Q: What does r²SCAN give for ZrCo2Al (I4/mmm)?
A: The magnetization M is 0.25 μ_B/atom.
Measurements on ZrCo2Al (L2_1, Fm-3m) find a saturation moment per atom of 0.15 μB.

Q: What does vdW-DF3-opt2 give for NaGaSTe (#164)?
A: The ΔE_f is -0.27 eV atom⁻¹.

Q: What does PBEsol give for LaLuO₃ (lanthanum lutetium oxide) (#187)?
A: The long-wavelength index of refraction (isotropic average) is 1.935 and the optical anisotropy Δn (n_e − n_o) is 0.275.

Q: What does PBEsol give for monoclinic ZnWO₄ (uniaxial strain ∥ [001]: -2.4%)?
A: The elastic strain energy is 4.042 meV atom⁻¹ and the stress along the uniaxial loading direction (positive for tension) is -4.897 GPa.

Task: estimate the PET-OMAD-S (machine-learned potential) result for BiAsO₄ (#88).
Answer: atomic volume 12.7 Å³/atom
Experimentally, it has a volume of 12.58 Å³/atom (diffraction).

Task: estimate the PBEsol result for NbSi3C3Sn (Pm) (remark: without LO-TO splitting).
Answer: maximum zone-center phonon frequency (no LO-TO splitting) 844 cm-1

Task: estimate the WC result for CoPtB2 (Amm2) (on the lattice of CoNiB2).
Answer: density of electronic states g(E) within roughly 0.2 eV on either side of the Fermi level 0.345 states/eV per atom and average v_F 4.968 10⁵ m/s

Q: What does r²SCAN give for ordered InP₀.₅As₀.₅ (#160) ((0001)-plane biaxial strain: +2%) (remark: without LO-TO splitting)?
A: The maximum zone-center phonon frequency (no LO-TO splitting) is 319 cm-1.